First-principles data

Crystal	Space group	Case	Method	Remark	Workfunction [eV]	experimental value
TaNb	P21/m	(100) surface, 5.6 Å film	vdW-DF-C09	-	3.50	-
Pt3Au2Ag	Amm2	(010) facet, slab thickness = 4.2 Å	GGA-PBEsol	-	5.12	-
Sr2CuO2Br2	I4/mmm	(100) facet, slab thickness = 8.0 Å	GGA-PBE	-	5.26	-
3R-NbS2	R3m	2D slab, layer number N = 1	PBE+D3(BJ)	-	6.06	-
InBi	F-43m	(110) facet, slab thickness = 11.8 Å	GGA-PBEsol	-	4.11	-
MoP4	C2/c	(001) facet, slab thickness = 5.4 Å	GGA-PBE	-	4.97	-
CaInAl2As	P3m1	(11-20) facet, slab thickness = 6.6 Å	GGA-PBE	-	3.74	-
RuFe2Ni	P4/mmm	(110) facet, slab thickness = 8.4 Å	r²SCAN	-	4.77	-
Sr2N	R-3m	(11-20) facet, slab thickness = 9.6 Å	GGA-PBE	-	2.26	-
delta′-NbN	P63/mmc	(10-10) facet, slab thickness = 5.1 Å	GGA-PBEsol	-	3.59	NbN (phase not stated): work function = 3.92 eV
Co	-	(111)-oriented slab, ~8 Å thick	GGA-PBEsol	-	5.14	-
CoNiGeSi	P21	(100) surface, 13.7 Å film	GGA-PBE	-	4.58	-
W2Mo	Fmmm	(001) facet, slab thickness = 13.4 Å	GGA-PBEsol	-	4.89	-
C14 HfAl2	-	(10-10) facet, slab thickness = 9.0 Å	r²SCAN	-	3.88	-
Ni2Ge	Pnma	(010) surface, 3.8 Å film	GGA-PBE	-	4.68	-
orthorhombic PtSi	Pnma	(100) facet, slab thickness = 11.3 Å	GGA-PBE	-	4.99	PtSi (Pnma): work function = 4.97 eV
graphite (C)	P63/mmc	sheet, 2 layers	PW91	doubtful	4.32	C (graphene monolayer, P63/mmc): work function = 4.4 eV (monolayer, UPS)
Al2Cu	C2/m	(100) facet, slab thickness = 15.9 Å	DFT-LDA	-	4.28	-
Co2Pd	Immm	(100) facet, slab thickness = 5.2 Å	vdW-DF	-	4.20	-
VOCl	-	2D slab	GGA-PBEsol	-	5.25	-
fcc Zn	-	(001) facet, slab thickness = 9.6 Å	GGA-PBEsol	-	4.54	Zn (P63/mmc): work function = 4.33 eV (polycrystal or average over low-index faces)
MoReS4	Pmmn	sheet, 4 layers	PBE+D3(BJ)	-	4.40	-
PtIn2	Fm-3m	(111) surface, 11.2 Å film	GGA-PBE	-	3.95	-
Zr2Ag	-	(001)-oriented slab, ~12 Å thick	GGA-PBEsol	-	3.84	-